Relaxed structures from a DFT study of interstitial K in Si2CN4 (Aea2)

They can include metastable forms and reference structures, such as a clean host or a free molecule. Learned potentials proposed many of the starting structures, and made any amorphous part.

A periodic cell (C24KN96Si48, charge -2, atomic moments summing to 0.5 μB), relaxed in r2SCAN with forces of up to 0.10 eV/Å left:
169
Lattice="0 -13.9259 0 0 0 -14.5487 10.9346 -6.963 -7.2743" pbc="T T T"
N 10.726 -8.132 -21.572
C 10.829 -6.93 -21.606
N 10.243 -17.077 -21.086
Si 7.655 -18.079 -19.402
Si 10.382 -16.727 -19.399
Si 8.76 -9.793 -19.41
N 10.646 -15.087 -19.163
C 10.865 -13.907 -19.22
N 8.366 -8.164 -19.173
C 8.203 -6.971 -19.181
N 8.021 -5.779 -19.15
N 8.863 -17.11 -18.658
N 7.532 -10.743 -18.66
N 10.25 -10.171 -18.683
Si 8.761 -16.769 -16.974
Si 7.757 -11.063 -16.98
Si 4.948 -9.788 -16.974
Si 10.573 -9.664 -17.039
Si 5.976 -4.125 -16.973
N 8.481 -15.102 -16.7
C 8.305 -13.905 -16.73
N 8.136 -12.705 -16.701
N 5.317 -8.154 -16.72
C 5.475 -6.958 -16.743
N 5.636 -5.763 -16.709
N 8.97 -10.036 -16.276
N 7.486 -17.671 -16.223
N 10.243 -17.258 -16.237
N 6.209 -10.726 -16.239
N 3.434 -10.141 -16.224
N 4.761 -3.172 -16.216
Si 7.647 -18.054 -14.552
Si 10.416 -16.821 -14.59
Si 0.535 -11.08 -14.551
Si 6.04 -11.062 -14.565
Si 8.799 -9.74 -14.594
Si 4.923 -16.712 -14.547
Si 3.254 -9.789 -14.545
Si 2.241 -4.094 -14.539
N 10.813 -15.183 -14.375
N 5.437 -15.1 -14.337
C 5.609 -13.906 -14.341
N 0.071 -12.701 -14.303
N 5.699 -12.703 -14.277
N 2.868 -8.145 -14.285
N 8.452 -8.121 -14.254
C 2.76 -6.938 -14.309
C 8.236 -6.936 -14.313
N 8.003 -5.755 -14.29
N 2.654 -5.732 -14.281
K 2.769 -13.911 -14.163
N 6.128 -17.699 -13.797
N 8.888 -17.109 -13.809
N 2.063 -10.802 -13.789
N 7.554 -10.692 -13.83
N 10.276 -10.168 -13.808
N 4.794 -10.126 -13.816
N 0.708 -3.752 -13.819
N 3.396 -3.044 -13.77
Si 7.692 -11.069 -12.156
Si 8.733 -16.733 -12.138
Si 2.172 -11.196 -12.07
Si 4.922 -9.776 -12.132
Si 10.438 -9.79 -12.14
Si 0.545 -4.144 -12.143
Si 5.947 -4.098 -12.117
N 0.126 -5.76 -11.955
Si 3.17 -2.666 -12.039
N 8.374 -15.094 -11.895
C 8.217 -13.899 -11.928
N 8.06 -12.703 -11.906
N 10.816 -8.166 -11.885
N 5.269 -8.13 -11.879
C 5.425 -6.932 -11.886
N 5.584 -5.735 -11.835
N 2.681 -15.075 -11.671
N 2.43 -12.79 -11.737
N 7.489 -17.678 -11.387
N 10.244 -17.1 -11.382
N 6.18 -10.711 -11.396
N 0.684 -10.644 -11.384
N 3.432 -10.184 -11.38
N 8.917 -10.13 -11.389
N 2.068 -3.879 -11.401
N 4.752 -3.1 -11.375
C 2.087 -13.966 -11.255
C 0.86 -14.023 -10.155
Si 0.562 -11.269 -9.766
N 0.439 -1.289 -9.824
Si 7.657 -18.051 -9.716
Si 4.906 -16.721 -9.697
Si 10.41 -16.74 -9.705
N 0.365 -12.902 -9.678
Si 6.014 -11.098 -9.724
Si 3.256 -9.823 -9.706
Si 8.75 -9.771 -9.716
Si 2.196 -4.182 -9.716
N 10.739 -15.099 -9.455
C 5.465 -13.918 -9.459
C 10.922 -13.908 -9.462
N 5.673 -12.73 -9.481
N 2.921 -8.186 -9.459
N 8.362 -8.145 -9.463
C 2.761 -6.992 -9.469
C 8.196 -6.951 -9.494
N 8.027 -5.758 -9.465
N 5.286 -15.106 -9.363
N 2.613 -5.798 -9.411
N 6.144 -17.698 -8.967
N 8.889 -17.106 -8.96
N 7.526 -10.731 -8.966
N 4.79 -10.159 -8.956
N 10.261 -10.122 -8.963
N 0.68 -3.871 -8.96
N 3.41 -3.205 -8.952
N 2.043 -10.758 -8.941
Si 8.725 -16.747 -7.283
Si 2.204 -11.139 -7.286
Si 7.671 -11.102 -7.29
Si 4.931 -9.797 -7.28
Si 10.405 -9.778 -7.284
Si 0.536 -4.2 -7.294
Si 5.993 -4.143 -7.293
Si 3.244 -2.846 -7.283
C 8.18 -13.928 -7.067
C 0.018 -7.022 -7.069
C 5.465 -6.971 -7.061
N 2.867 -15.152 -6.997
N 8.321 -15.124 -7.039
C 2.729 -13.955 -7.033
N 2.615 -12.755 -6.995
N 8.034 -12.732 -7.042
N 5.3 -8.165 -7.02
N 0.158 -5.825 -6.974
N 5.634 -5.777 -7.045
N 7.507 -17.718 -6.535
N 0.691 -10.794 -6.519
N 6.162 -10.749 -6.527
N 3.422 -10.159 -6.525
N 8.892 -10.147 -6.546
N 2.05 -3.836 -6.528
N 4.771 -3.194 -6.537
Si 4.926 -16.749 -4.863
Si 0.537 -11.118 -4.841
Si 6.017 -11.114 -4.845
Si 3.267 -9.805 -4.848
Si 2.218 -4.154 -4.846
N 5.339 -15.13 -4.619
C 0.017 -13.932 -4.606
C 5.485 -13.934 -4.627
N 5.662 -12.743 -4.587
N 2.918 -8.168 -4.593
C 2.751 -6.974 -4.606
N 2.588 -5.781 -4.557
N 0.126 -12.732 -4.548
N 6.137 -17.723 -4.108
N 2.046 -10.753 -4.098
N 4.788 -10.157 -4.101
N 0.702 -3.799 -4.097
N 3.42 -3.167 -4.112
C 2.725 -13.911 -2.599
Si 2.222 -11.168 -2.418
Si 0.561 -4.131 -2.415
Si 3.252 -2.732 -2.433
N 2.909 -15.073 -2.072
N 2.553 -12.755 -2.053
N 0.162 -5.752 -2.135
N 0.7 -10.717 -1.673
N 2.069 -3.77 -1.676

A periodic cell (C24KN96Si48, atomic moments summing to 0.5 μB), relaxed in r2SCAN:
169
Lattice="0 -13.9259 0 0 0 -14.5487 10.9346 -6.963 -7.2743" pbc="T T T"
C 10.827 -6.944 -21.581
N 10.755 -8.149 -21.546
N 10.254 -17.08 -21.072
Si 7.668 -18.073 -19.399
Si 10.394 -16.735 -19.393
Si 8.728 -9.785 -19.396
C 8.208 -6.964 -19.162
N 10.78 -15.115 -19.123
N 8.363 -8.159 -19.133
N 8.059 -5.769 -19.133
N 10.249 -10.135 -18.651
N 8.882 -17.099 -18.65
N 7.511 -10.751 -18.649
Si 8.72 -16.745 -16.973
Si 7.664 -11.108 -16.974
Si 4.918 -9.791 -16.975
Si 10.4 -9.783 -16.972
Si 5.984 -4.152 -16.978
N 8.349 -15.12 -16.703
C 8.195 -13.926 -16.734
N 8.04 -12.731 -16.7
N 5.306 -8.169 -16.704
N 10.774 -8.157 -16.709
C 5.464 -6.974 -16.735
C 10.926 -6.961 -16.734
N 5.625 -5.78 -16.703
N 7.505 -17.718 -16.228
N 10.237 -17.097 -16.225
N 6.148 -10.752 -16.224
N 3.406 -10.151 -16.226
N 8.885 -10.142 -16.225
N 4.774 -3.18 -16.228
Si 7.667 -18.076 -14.553
Si 4.951 -16.756 -14.563
Si 0.516 -11.095 -14.563
Si 6.004 -11.098 -14.551
Si 3.251 -9.79 -14.558
Si 2.216 -4.134 -14.558
Si 10.396 -16.743 -14.548
Si 8.736 -9.781 -14.548
K 2.729 -13.934 -14.406
N 5.383 -15.134 -14.274
N 10.769 -15.119 -14.284
C 5.571 -13.942 -14.306
C 10.928 -13.924 -14.314
N 0.08 -12.715 -14.268
N 5.646 -12.739 -14.265
N 2.867 -8.163 -14.261
N 8.357 -8.159 -14.283
C 2.734 -6.962 -14.294
C 8.204 -6.964 -14.313
N 2.6 -5.761 -14.262
N 8.049 -5.77 -14.282
N 6.148 -17.733 -13.798
N 8.878 -17.1 -13.803
N 2.051 -10.804 -13.792
N 7.513 -10.744 -13.797
N 4.767 -10.156 -13.797
N 10.248 -10.14 -13.8
N 0.7 -3.768 -13.797
N 3.416 -3.12 -13.791
Si 8.734 -16.743 -12.125
Si 2.191 -11.096 -12.095
Si 7.673 -11.105 -12.121
Si 4.935 -9.785 -12.124
Si 10.41 -9.775 -12.124
Si 6.008 -4.154 -12.119
Si 0.532 -4.141 -12.124
Si 3.276 -2.828 -12.094
N 8.344 -15.122 -11.858
C 8.194 -13.926 -11.888
N 8.038 -12.731 -11.86
N 5.311 -8.163 -11.86
N 10.762 -8.149 -11.867
C 0.001 -6.958 -11.885
C 5.467 -6.968 -11.885
C 10.92 -6.954 -11.892
N 0.157 -5.763 -11.86
N 2.567 -12.731 -11.753
N 5.622 -5.774 -11.848
N 2.902 -15.121 -11.746
C 2.735 -13.926 -11.704
N 7.52 -17.717 -11.376
N 10.248 -17.091 -11.38
N 6.152 -10.755 -11.376
N 0.675 -10.746 -11.369
N 3.418 -10.134 -11.371
N 8.891 -10.139 -11.376
N 2.049 -3.792 -11.371
N 4.793 -3.18 -11.369
Si 7.683 -18.071 -9.699
Si 4.947 -16.75 -9.689
Si 10.418 -16.738 -9.704
Si 0.52 -11.103 -9.689
Si 6.001 -11.107 -9.697
Si 3.264 -9.781 -9.69
Si 8.738 -9.782 -9.701
Si 2.202 -4.146 -9.691
C 5.476 -13.928 -9.458
C 2.733 -6.963 -9.456
C 8.207 -6.964 -9.46
N 5.32 -15.123 -9.43
N 10.778 -15.11 -9.432
N 0.148 -12.729 -9.431
N 5.627 -12.733 -9.432
N 2.889 -8.158 -9.425
N 8.361 -8.159 -9.425
N 2.577 -5.769 -9.427
N 8.053 -5.769 -9.43
N 6.165 -17.72 -8.95
N 8.897 -17.097 -8.953
N 2.042 -10.75 -8.952
N 7.516 -10.747 -8.95
N 4.781 -10.141 -8.951
N 10.253 -10.138 -8.951
N 0.686 -3.785 -8.951
N 3.425 -3.177 -8.952
Si 8.735 -16.739 -7.279
Si 2.199 -11.108 -7.272
Si 7.666 -11.108 -7.274
Si 4.934 -9.783 -7.272
Si 10.398 -9.79 -7.277
Si 0.533 -4.144 -7.272
Si 6.006 -4.147 -7.274
Si 3.269 -2.82 -7.272
N 2.892 -15.121 -7.017
N 8.351 -15.119 -7.007
C 2.734 -13.927 -7.041
C 8.197 -13.925 -7.039
N 2.575 -12.733 -7.019
N 8.045 -12.73 -7.011
N 5.316 -8.16 -7.011
C 5.473 -6.965 -7.038
N 0.15 -5.767 -7.011
N 5.632 -5.771 -7.006
N 7.524 -17.716 -6.529
N 0.678 -10.751 -6.536
N 6.154 -10.749 -6.526
N 3.418 -10.137 -6.531
N 8.889 -10.145 -6.524
N 2.049 -3.791 -6.532
N 4.789 -3.176 -6.536
Si 4.94 -16.749 -4.855
Si 0.527 -11.104 -4.855
Si 3.256 -9.785 -4.851
Si 2.212 -4.143 -4.851
Si 5.992 -11.116 -4.849
N 5.351 -15.134 -4.595
C 5.481 -13.937 -4.618
N 0.116 -12.719 -4.594
N 5.639 -12.742 -4.593
N 2.9 -8.157 -4.589
C 2.733 -6.964 -4.62
N 2.567 -5.771 -4.591
N 6.155 -17.726 -4.106
N 2.034 -10.739 -4.116
N 4.774 -10.148 -4.104
N 0.694 -3.779 -4.104
N 3.434 -3.19 -4.117
C 2.737 -13.925 -2.68
Si 2.212 -11.176 -2.447
Si 0.55 -4.135 -2.426
Si 3.256 -2.75 -2.448
C 0.005 -6.953 -2.188
N 0.163 -5.758 -2.154
N 2.902 -15.086 -2.143
N 2.564 -12.767 -2.138
N 0.694 -10.747 -1.68
N 2.061 -3.774 -1.678

A periodic cell (C24KN96Si48, charge -1), relaxed in r2SCAN:
169
Lattice="0 -13.9259 0 0 0 -14.5487 10.9346 -6.963 -7.2743" pbc="T T T"
N 10.762 -8.137 -21.572
N 10.254 -17.101 -21.078
Si 7.673 -18.037 -19.386
Si 10.418 -16.743 -19.401
Si 8.734 -9.79 -19.403
N 10.808 -15.119 -19.153
N 8.375 -8.143 -19.158
C 8.282 -6.941 -19.198
N 8.088 -5.75 -19.19
N 8.898 -17.083 -18.654
N 7.5 -10.732 -18.664
N 10.246 -10.14 -18.664
Si 8.758 -16.725 -16.966
Si 7.657 -11.111 -16.983
Si 10.377 -9.787 -16.977
Si 5.038 -9.62 -16.875
Si 6.029 -4.227 -16.905
C 8.271 -13.909 -16.787
N 8.061 -12.727 -16.795
N 8.501 -15.087 -16.733
N 10.753 -8.155 -16.741
N 5.769 -5.818 -16.559
N 5.524 -8.101 -16.506
N 8.889 -10.177 -16.253
N 7.521 -17.608 -16.231
N 10.276 -17.108 -16.229
N 6.131 -10.839 -16.247
N 3.454 -10.049 -16.223
N 4.774 -3.208 -16.23
C 6.118 -6.995 -16.078
C 7.348 -7.055 -14.988
N 7.766 -8.249 -14.663
Si 7.643 -18.229 -14.609
Si 4.947 -16.774 -14.553
Si 0.551 -11.084 -14.563
Si 6.004 -11.142 -14.559
Si 8.566 -9.662 -14.61
Si 2.192 -4.13 -14.571
Si 10.377 -16.76 -14.546
Si 3.294 -9.749 -14.542
N 7.844 -5.935 -14.514
N 5.287 -15.143 -14.298
N 10.667 -15.096 -14.278
C 0.002 -13.907 -14.335
C 5.442 -13.948 -14.309
C 10.841 -13.899 -14.303
N 5.586 -12.753 -14.252
N 0.171 -12.715 -14.313
C 2.739 -6.948 -14.302
N 2.536 -5.761 -14.328
N 2.917 -8.136 -14.202
N 6.159 -17.715 -13.79
N 8.893 -17.246 -13.811
N 7.523 -10.833 -13.808
N 2.06 -10.73 -13.81
N 4.793 -10.157 -13.799
N 10.167 -10.029 -13.843
N 0.679 -3.768 -13.812
N 3.414 -3.186 -13.805
Si 8.721 -16.807 -12.165
Si 10.338 -9.73 -12.162
Si 7.671 -11.159 -12.143
Si 2.214 -11.105 -12.137
Si 4.961 -9.797 -12.133
Si 5.999 -4.169 -12.136
Si 0.532 -4.135 -12.136
Si 3.267 -2.827 -12.132
C 10.908 -20.855 -11.882
N 8.327 -15.173 -11.946
N 2.898 -15.124 -11.86
C 8.189 -13.975 -11.91
C 2.742 -13.929 -11.904
N 2.585 -12.734 -11.887
C 0.019 -6.96 -11.907
C 5.478 -6.983 -11.872
N 0.167 -5.764 -11.88
N 8.05 -12.778 -11.807
N 5.344 -8.181 -11.834
N 10.686 -8.112 -11.823
N 5.591 -5.782 -11.823
N 7.512 -17.746 -11.367
N 10.248 -17.1 -11.382
N 0.699 -10.752 -11.38
N 6.154 -10.792 -11.379
N 8.859 -10.157 -11.379
N 3.432 -10.142 -11.385
N 2.041 -3.783 -11.374
N 4.779 -3.19 -11.378
Si 7.671 -18.071 -9.696
Si 4.922 -16.748 -9.71
Si 10.408 -16.728 -9.712
Si 0.55 -11.112 -9.699
Si 5.999 -11.123 -9.705
Si 3.274 -9.776 -9.716
Si 8.709 -9.785 -9.711
Si 2.181 -4.138 -9.694
N 10.754 -15.091 -9.458
C 5.451 -13.93 -9.451
C 10.919 -13.896 -9.497
C 2.732 -6.957 -9.467
C 0.006 -0.003 -9.471
N 5.279 -15.121 -9.437
N 0.213 -12.741 -9.437
N 5.619 -12.738 -9.395
N 8.315 -8.162 -9.438
N 2.918 -8.148 -9.442
C 8.173 -6.965 -9.448
N 2.549 -5.766 -9.425
N 8.024 -5.77 -9.38
N 8.897 -17.104 -8.951
N 2.065 -10.735 -8.951
N 4.784 -10.144 -8.962
N 10.226 -10.122 -8.957
N 0.67 -3.776 -8.952
N 6.157 -17.685 -8.949
N 7.505 -10.756 -8.943
N 3.413 -3.183 -8.945
Si 8.744 -16.736 -7.278
Si 2.214 -11.077 -7.271
Si 7.659 -11.098 -7.265
Si 4.938 -9.785 -7.295
Si 10.394 -9.766 -7.284
Si 0.442 -4.094 -7.272
Si 5.997 -4.098 -7.279
Si 3.241 -2.805 -7.275
C 5.477 -6.941 -7.16
N 5.313 -8.134 -7.087
N 5.638 -5.749 -7.051
N 2.902 -15.095 -7.016
N 8.379 -15.106 -7.025
C 2.743 -13.9 -7.04
C 8.199 -13.915 -7.031
N 2.593 -12.704 -7.006
N 8.018 -12.724 -6.978
N 0.082 -5.737 -6.992
N 7.503 -17.675 -6.517
N 0.717 -10.698 -6.515
N 6.149 -10.718 -6.514
N 3.442 -10.118 -6.512
N 8.882 -10.13 -6.533
N 1.992 -3.744 -6.537
N 4.76 -3.175 -6.512
Si 2.16 -4.076 -4.863
Si 4.944 -16.738 -4.827
Si 0.555 -11.083 -4.846
Si 5.963 -11.053 -4.823
Si 3.276 -9.744 -4.833
N 2.795 -8.116 -4.672
C 2.605 -6.924 -4.661
N 5.354 -15.101 -4.586
C 5.44 -13.892 -4.608
N 0.214 -12.711 -4.585
N 5.523 -12.684 -4.584
N 2.528 -5.721 -4.594
K 5.408 -6.93 -4.339
N 6.132 -17.776 -4.092
N 2.074 -10.719 -4.089
N 4.816 -9.976 -4.076
N 0.65 -3.723 -4.126
N 3.407 -3.146 -4.107
Si 0.511 -4.102 -2.451
Si 2.257 -11.051 -2.407
Si 3.277 -2.797 -2.42
N 2.93 -15.079 -2.169
C 2.779 -13.881 -2.179
N 0.148 -5.738 -2.207
N 2.627 -12.684 -2.133
N 0.714 -10.708 -1.684
N 2.022 -3.741 -1.694

A periodic cell (C24KN96Si48, charge -1), relaxed in r2SCAN with forces of up to 0.11 eV/Å left:
169
Lattice="0 -13.9259 0 0 0 -14.5487 10.9346 -6.963 -7.2743" pbc="T T T"
C 10.927 -20.861 -21.618
N 10.798 -8.132 -21.505
N 10.24 -17.089 -21.062
Si 7.664 -18.06 -19.394
Si 10.403 -16.743 -19.389
Si 8.728 -9.765 -19.393
N 10.771 -15.117 -19.106
C 10.896 -13.918 -19.146
N 8.329 -8.15 -19.1
C 8.185 -6.954 -19.146
N 8.034 -5.759 -19.124
N 8.889 -17.107 -18.637
N 7.525 -10.75 -18.641
N 10.24 -10.111 -18.64
Si 8.728 -16.748 -16.959
Si 7.685 -11.108 -16.965
Si 10.389 -9.768 -16.959
Si 5.992 -4.14 -16.969
Si 4.95 -9.818 -16.945
N 8.361 -15.12 -16.711
C 8.21 -13.926 -16.735
N 8.059 -12.731 -16.708
N 5.235 -8.163 -16.687
N 10.769 -8.144 -16.689
C 5.472 -6.979 -16.736
N 5.654 -5.788 -16.729
N 7.499 -17.705 -16.211
N 10.241 -17.104 -16.21
N 6.177 -10.761 -16.193
N 3.426 -10.149 -16.193
N 8.88 -10.13 -16.208
N 4.727 -3.225 -16.232
Si 4.911 -16.805 -14.554
Si 0.517 -11.062 -14.583
Si 2.146 -4.2 -14.554
Si 7.688 -18.062 -14.523
Si 10.392 -16.722 -14.528
Si 6.059 -11.184 -14.511
Si 3.316 -9.845 -14.494
Si 8.701 -9.806 -14.513
N 0.123 -12.701 -14.396
N 5.273 -15.185 -14.281
N 10.821 -15.102 -14.306
C 5.468 -13.996 -14.323
N 5.633 -12.804 -14.332
N 8.251 -8.181 -14.281
C 8.186 -6.974 -14.308
N 8.114 -5.767 -14.289
N 3.006 -8.196 -14.163
N 2.484 -5.838 -14.177
C 2.763 -7.012 -14.127
N 6.136 -17.774 -13.815
N 8.87 -17.045 -13.786
N 7.568 -10.862 -13.754
N 2.042 -10.769 -13.796
N 4.826 -10.224 -13.773
N 10.244 -10.097 -13.808
N 0.658 -3.789 -13.795
N 3.389 -3.247 -13.821
Si 8.741 -16.622 -12.075
Si 2.205 -11.135 -12.118
Si 5.016 -9.871 -12.097
Si 10.39 -9.748 -12.125
Si 6.014 -4.184 -12.129
Si 0.499 -4.138 -12.119
Si 3.247 -2.872 -12.144
Si 7.804 -11.288 -12.037
N 2.888 -15.16 -11.91
C 2.711 -13.968 -11.914
N 2.526 -12.776 -11.864
N 10.817 -8.141 -11.887
C 5.541 -7.035 -11.882
N 0.09 -5.757 -11.85
N 5.684 -5.835 -11.873
N 5.39 -8.234 -11.84
N 8.525 -15.048 -11.681
N 8.365 -12.735 -11.564
N 7.495 -17.663 -11.382
N 10.229 -17.228 -11.388
N 6.21 -10.872 -11.366
N 0.694 -10.744 -11.369
N 3.461 -10.199 -11.38
N 8.869 -10.027 -11.39
N 2.02 -3.81 -11.375
N 4.753 -3.251 -11.394
C 8.9 -13.881 -11.223
C 10.128 -13.872 -10.123
Si 10.341 -16.65 -9.766
N 10.687 -12.733 -9.771
Si 7.662 -18.056 -9.719
Si 4.926 -16.774 -9.727
Si 6.05 -11.17 -9.688
Si 0.534 -11.092 -9.689
Si 3.301 -9.808 -9.712
Si 8.74 -9.752 -9.703
Si 2.185 -4.162 -9.699
N 10.582 -15.016 -9.635
N 5.279 -15.145 -9.498
N 2.953 -8.169 -9.472
C 2.748 -6.981 -9.481
C 8.182 -6.957 -9.452
N 7.994 -5.77 -9.502
C 5.494 -13.962 -9.448
C -0.001 -13.914 -9.45
N 0.167 -12.72 -9.427
N 2.546 -5.793 -9.434
N 5.682 -12.777 -9.319
N 8.36 -8.144 -9.334
N 6.141 -17.717 -8.951
N 2.054 -10.734 -8.954
N 4.81 -10.184 -8.964
N 0.673 -3.782 -8.956
N 3.413 -3.198 -8.963
N 8.883 -17.145 -8.931
N 7.539 -10.74 -8.936
N 10.259 -10.095 -8.949
Si 8.725 -16.742 -7.283
Si 2.205 -11.101 -7.282
Si 7.704 -11.102 -7.272
Si 4.966 -9.808 -7.295
Si 10.405 -9.751 -7.284
Si 5.999 -4.151 -7.278
Si 0.511 -4.119 -7.274
Si 3.273 -2.817 -7.293
C 2.75 -13.92 -7.065
N 5.322 -8.173 -7.051
C 5.486 -6.978 -7.058
N 2.943 -15.109 -7.036
N 8.331 -15.119 -7.003
C 8.222 -13.918 -7.032
N 2.563 -12.731 -7.038
N 8.098 -12.719 -6.979
C 0.003 -6.94 -7.036
N 5.644 -5.783 -7
N 0.149 -5.743 -6.996
N 7.507 -17.71 -6.517
N 6.182 -10.753 -6.517
N 0.697 -10.732 -6.529
N 3.455 -10.172 -6.534
N 8.894 -10.105 -6.517
N 2.033 -3.747 -6.548
N 4.775 -3.192 -6.52
Si 0.555 -11.105 -4.851
Si 3.305 -9.791 -4.869
Si 2.174 -4.104 -4.877
Si 4.917 -16.75 -4.842
Si 6.019 -11.115 -4.846
C 2.798 -6.937 -4.802
N 2.986 -8.127 -4.71
N 2.591 -5.754 -4.699
N 5.279 -15.122 -4.574
C 0.111 -13.925 -4.635
C 5.463 -13.931 -4.609
N 0.376 -12.753 -4.602
N 5.644 -12.74 -4.582
N 6.148 -17.704 -4.094
N 2.068 -10.687 -4.088
N 4.801 -10.152 -4.081
N 0.689 -3.745 -4.128
N 3.405 -3.188 -4.094
Si 0.374 -4.263 -2.493
Si 2.179 -11.097 -2.416
Si 3.182 -2.88 -2.411
C 2.644 -13.962 -2.181
N 2.514 -12.757 -2.178
K 2.076 -7.215 -2.174
N 2.773 -15.168 -2.129
N 0.688 -10.629 -1.687
N 1.984 -3.95 -1.708

A periodic cell (C12KN48Si24, charge -1), relaxed in r2SCAN with forces of up to 0.22 eV/Å left:
85
Lattice="10.9346 0 0 5.4673 -6.963 -7.2743 5.4673 6.963 -7.2743" pbc="T T T"
C 11.023 -0.088 -14.299
C 16.343 0.026 -14.305
N 19.472 -1.15 -11.917
C 19.092 -0.011 -11.944
N 18.699 1.126 -11.922
N 13.707 -1.259 -11.773
C 13.63 -0.052 -11.836
N 13.552 1.156 -11.835
Si 7.818 -4.298 -9.781
Si 8.758 4.272 -9.762
Si 13.161 -4.189 -9.653
Si 15.951 -2.886 -9.68
Si 10.421 -2.839 -9.707
Si 11.441 2.818 -9.69
Si 16.978 2.822 -9.695
Si 14.21 4.075 -9.639
C 10.921 -0.013 -9.461
C 16.525 -0.046 -9.47
N 16.723 1.148 -9.467
N 11.068 1.183 -9.467
N 10.771 -1.208 -9.387
N 16.338 -1.242 -9.422
N 17.162 -3.925 -8.973
N 8.917 -3.209 -8.954
N 11.652 -3.781 -8.937
N 14.408 -3.219 -8.941
N 12.973 3.126 -8.929
N 7.508 3.307 -8.936
N 15.711 3.687 -8.915
N 10.242 3.784 -8.93
Si 6.034 -4.212 -7.276
Si 11.457 -4.127 -7.269
Si 8.733 -2.852 -7.31
Si 14.239 -2.854 -7.263
C 8.26 -0.001 -7.27
Si 7.682 2.842 -7.292
Si 10.384 4.156 -7.269
N 8.189 1.202 -7.219
Si 13.128 2.794 -7.246
Si 15.912 4.048 -7.236
N 8.311 -1.205 -7.137
N 5.687 -5.85 -6.958
N 11.016 -5.739 -7.013
N 13.869 -1.218 -7.031
C 13.671 -0.029 -7.028
N 13.456 1.158 -6.979
N 5.417 5.675 -7.028
N 10.744 5.79 -6.977
N 7.544 -3.816 -6.508
N 12.983 -3.8 -6.53
N 15.755 -3.212 -6.527
N 10.249 -3.133 -6.515
N 6.156 3.023 -6.488
N 11.612 3.191 -6.522
N 8.878 3.786 -6.488
N 14.369 3.755 -6.521
Si 13.115 -4.171 -4.855
Si 7.673 -4.174 -4.826
Si 4.918 -2.797 -4.817
Si 10.394 -2.797 -4.833
Si 5.913 2.613 -4.771
Si 11.486 2.871 -4.842
Si 8.682 4.08 -4.804
Si 14.239 4.156 -4.849
N 10.613 -1.133 -4.58
K 7.701 -0.316 -4.619
C 10.937 0.035 -4.599
N 11.179 1.212 -4.572
N 5.18 -1.199 -4.478
N 5.456 1.086 -4.384
N 6.171 -3.793 -4.089
N 11.613 -3.745 -4.095
N 3.438 -3.338 -4.099
N 8.873 -3.155 -4.071
N 7.519 3.004 -4.078
N 12.959 3.294 -4.107
N 4.821 3.82 -4.112
N 10.229 3.773 -4.086
C 4.805 -0.015 -4.032
C 3.562 0.053 -2.972
N 3.131 1.255 -2.702
N 3.074 -1.059 -2.462
N 8.415 -1.246 -2.005
C 8.246 -0.05 -1.959
N 8.052 1.141 -1.985
